First-principles data

PBE0 predicts that orthorhombic Zn<sub>2</sub>GeO<sub>4</sub> in Cmmm, orthorhombic (at the lattice parameters of Zn<sub>2</sub>SnO<sub>4</sub>) has a lowest optical phonon at the zone centre (negative if imaginary) of -120.6 cm⁻¹.
In the lab, As (Cmce) shows a volume of 22.13 Å³/atom (diffraction). r2SCAN+D3(BJ) gives rhombohedral As in R-3m, rhombohedral a volume of 29 Å³ per atom.
PBEsol gives rhombohedral CoFeO<sub>3</sub> in R3c, rhombohedral a calculated band gap of 0.3 eV.
SCAN gives monoclinic MgSnO<sub>3</sub> in C2/m, monoclinic (remark: doubtful: it includes the strain energy of another functional's geometry) a formation energy of -2.3 eV per atom.
BEEF-vdW gives LiFeO3 in R-3 a volume of 10 Å³ per atom.
MACE-MPA-0 (machine-learned potential) gives MoIr4Al5 in P4/mmm a formation energy of -0.8 eV per atom.
Measurements on TiCo2Ga (Fm-3m) find a saturation moment per atom of 0.188 μB (L2_1). r2SCAN+SOC predicts that TiCo2Ga in Fm-3m has a magnetic moment of 0.3 μB per atom.
SevenNet-0 (machine-learned potential) gives rhombohedral LaLiSTe in R-3m, rhombohedral ((10-10) in-plane biaxial strain of -0.75%) a lowest optical phonon at the zone centre (negative if imaginary) of 47.16 cm⁻¹.
r2SCAN predicts that ScRhPt2 in P4/mmm (+2% uniaxial strain along [100]) (remark: without LO-TO splitting) has a highest zone-center phonon of 238 cm⁻¹.
PBEsol predicts that CaRhSi in P4/nmm has a volume of 19 Å³ per atom.
HSE06 predicts that orthorhombic V<sub>2</sub>Co<sub>3</sub>Ni in Cmmm, orthorhombic has a formation energy of 0.2 eV per atom.
PBEsol gives orthorhombic Ti<sub>3</sub>Al<sub>5</sub> in Cmmm, orthorhombic a calculated band gap of 0.0 eV.
In the lab, CuRhO2 (R-3m) shows a volume of 11.71 Å³/atom (diffraction). LDA predicts that CuRhO2 in C2/m has a volume of 11 Å³ per atom.
r2SCAN+D3(BJ) predicts that monoclinic K<sub>3</sub>Lu<sub>3</sub>Se<sub>4</sub>S<sub>2</sub> in C2/m, monoclinic (remark: doubtful) has an electron effective mass of 0.55 electron masses.
PBEsol gives monoclinic BaSnAs in P2<sub>1</sub>/m, monoclinic (remark: doubtful: it relaxed to a cell whose proportions differ from the given one's by over 8%) a bulk modulus of 36 GPa.
HSE06 gives tetragonal Si<sub>3</sub>Ge<sub>2</sub>Sn in I-4m2, tetragonal (at a pressure of 3 GPa) a calculated smallest direct gap of 0.740 eV.